{"formula": "zinc-blende mercury sulfide", "xc": "PET-OMat-S (machine-learned potential)", "mean atomic volume [Å³ per atom]": 27.0, "measured": "volume = 25.05 Å³/atom (diffraction)"}
{"formula": "Mg2La", "sg": "I4_1/amd", "xc": "PET-OMat-S (machine-learned potential)", "mean atomic volume [Å³ per atom]": 28.2, "measured": "Mg2La (Fd-3m): volume = 28.49 Å³/atom (295 K, diffraction)"}